Formula & Space group & Case & experiment & Functional & Remark & Result \\
\hline
Ga5AlP3As3 & Cm & +2% uniaxial strain along [100], other dimensions held & - & HSE06@PBE & - & calculated smallest direct gap 1.762 eV \\
La4Mn3FeSi4 & Pmm2 & -1.5% biaxial strain in the (001) plane & - & PBEsol & - & volume 20 Å³ per atom \\
ordered Sn0.125Si0.875C & P3m1 & -1% uniaxial strain along [0001] & - & PBEsol & - & lattice constant a 3.140 Å; lattice constant c 20.43 Å; density 3.917 g/cm³; mean distance to the nearest neighbour 1.885 Å; shortest distance from Si to its first shell of neighbours 1.838 Å; longest distance from Si to its first shell of neighbours 1.913 Å \\
CsCl-type lead telluride & - & - & - & MACE-MPA-0 (machine-learned potential) & - & energy relative to the rocksalt structure 221.8 meV/atom \\
ordered Cd0.5Zn0.5GeO3 & R3 & - & - & SCAN & - & calculated smallest direct gap 2.639 eV \\
CdZn2S3 & P3m1 & +0.8% biaxial strain in the (0001) plane & - & PBE & - & electron effective mass 0.16 electron masses \\
4H-germanium & - & +2.4% biaxial strain in the (0001) plane & - & HSE06 & - & calculated band gap 0.0 eV \\
ordered Mg0.5Zn0.5I2 & P2/m & - & - & LDA & doubtful: it includes the strain energy of another functional's geometry & formation energy -1.1 eV per atom \\
LaAg2 & P6/mmm & - & - & AM05 & - & volume 23 Å³ per atom \\
AlB3N4 & Imm2 & - & - & PBE+D3(BJ) & - & calculated band gap 2.4 eV \\
ferrous chloride (FeCl2) & C2/m & -3% biaxial strain in the (001) plane & - & rev-vdW-DF2 & not the ground state & longest distance from Cl to its first shell of neighbours 2.432 Å; strain normal to the (001) plane 2.051 % \\
TiFe3N & Pm-3m & - & - & PBEsol & - & lattice constant a 3.718 Å; density 7.411 g/cm³; mean distance to the nearest neighbour 2.013 Å \\
cubic Laves phase LuAl2 & - & on the lattice of ScAl2 & unstrained LuAl2 (Fd-3m): Debye temperature 384 K (calorimetric, low-temperature heat capacity) & PBE & - & Poisson's ratio (Hill average) 0.216; longitudinal speed of sound in a polycrystal 5.467 km/s; transverse speed of sound in a polycrystal 3.291 km/s; elastic Debye temperature 412.0 K \\
tantalum nitride (TaN) & I41md & -2% biaxial strain in the (001) plane & unstrained TaN (P6/mmm): volume 11.31 Å³/atom (diffraction) & SevenNet-0+D3(BJ) (machine-learned potential) & - & volume 11 Å³ per atom \\
MoNiSi4 & R-3m & - & - & MACE-MPA-0 (machine-learned potential) & doubtful: it relaxed to a cell whose proportions differ from the given one's by over 8% & bulk modulus 153 GPa \\
NiAs-type MnSe & P63/mmc & - & MnSe (P63mc): volume 24.70 Å³/atom (diffraction) & r2SCAN & - & volume 20 Å³ per atom \\
lithium hexafluoromanganate(IV) (Li2MnF6) & P-31c & +3% uniaxial strain along [0001] & - & PBE & - & magnetic moment 0.3 μB per atom \\
hexagonal Co2Ge & P63/mmc & at 20 GPa & Co2Ge (hexagonal, P63/mmc) at ambient pressure: band gap 0 eV (metallic, no gap) & WC & - & calculated band gap 0.0 eV \\
CdSSe4 & Pmn21 & -0.8% uniaxial strain along [100] & - & MACE-MPA-0+D3(BJ) (machine-learned potential) & - & energy relative to the unstrained cell 0.215 meV/atom; uniaxial stress, positive in tension -0.277 GPa \\
K2BaSnO4 & C2/m & +2.4% biaxial strain in the (100) plane & - & SevenNet-l3i5+D3(BJ) (machine-learned potential) & - & volume 18 Å³ per atom \\
praseodymium cuprate (Pr2CuO4) & I4/mmm & +1.2% shear strain between [100] and [001] & - & PET-OMat-S (machine-learned potential) & - & energy relative to the unstrained cell 0.221 meV/atom; shear stress 0.409 GPa \\
SrMgDySbO6 & F-43m & - & - & SevenNet-0 (machine-learned potential) & - & formation energy -2.3 eV per atom \\
cubic scandium nitride & - & - & volume 10.94 Å³/atom (diffraction) & LDA & - & volume 11 Å³ per atom \\
NiAl2 & P21/m & +1.12% shear strain between [100] and [010] & - & revPBE & - & density of states within about 0.2 eV of the Fermi level 0.471 states/eV per atom; energy relative to the unstrained cell 0.173 meV/atom; shear stress 0.360 GPa \\
ZrPt3Se8 & P2/m & at 4 GPa & - & PBE+D3(BJ) & - & calculated band gap 0.0 eV \\
ordered Cd0.5Zn0.5S & P3m1 & -3.6% uniaxial strain along [0001] & - & GW (G₀W₀@PBE) & - & calculated band gap 2.6 eV \\
CdMnZnTe3 & Imm2 & - & - & r2SCAN & - & calculated band gap 1.0 eV \\
TaMoC2 & P4/mmm & - & - & PBE & - & bulk modulus 328 GPa \\
anatase IrO2 & I41/amd & - & IrO2 (P42/mnm): formation enthalpy -241.5 kJ/mol (298 K) & r2SCAN & - & formation energy -0.6 eV per atom \\
Cs2LiVS4 & Fddd & - & - & PBEsol & - & calculated smallest direct gap 1.573 eV \\
AuIn & R-3m & - & - & PBEsol & - & density of states within about 0.2 eV of the Fermi level 0.349 states/eV per atom; mean Fermi velocity 12.92 10⁵ m/s; energy relative to the Cmmm structure -14.42 meV/atom \\
LiBiTe2 & R-3m & - & - & PBEsol & - & calculated band gap 1.0 eV \\